Calculated properties

In6S7 (hexaindium heptasulfide) in P21/m, monoclinic | hybrid DFT (HSE06) | calculated direct band gap: 0.81 eV | bandgap calculated with spin–orbit coupling (SOC): 0.81 eV; vs expt.: band gap = 0.64 eV (single crystal, electrical conductivity and Hall coefficient against temperature)